First-principles data

With QSGW, we obtain for NaNbO3 (R3c) a minimum vertical gap Eg,dir in qsGW of 5.77 eV. Experiment gives NaNbO3 (Pbcm) a smallest direct gap of 4.45 eV (295 K, spectroscopic ellipsometry).
With QSGW, we obtain for smirnite (Bi2O2(TeO3)) a minimum vertical gap Eg,dir in qsGW of 4.50 eV. In experiments on it, the band gap is 3.21 eV.